Simulation summary

When the point defect V_Ir^{0} in Co4IrTa [No. 216] (24-site supercell, all Δμ = 0 relative to the elemental phases) is calculated with GGA-PBEsol, the ΔE_f is 3.18 eV.
We ran GGA-PBEsol on the point defect Cd_Ga (site 1 of 2) in ordered Ga0.6Al0.4N [No. 44] (sublattice concentration 1/15) and found that its theoretical max. energy gap near E_F is 2.199 eV and its theoretical HOMO-LUMO gap is 0.000 eV. As measured, Ga0.6Al0.4N (alloy, wurtzite, P63mc) has a band gap of 4.22 eV (film, 295 K, optical transmission).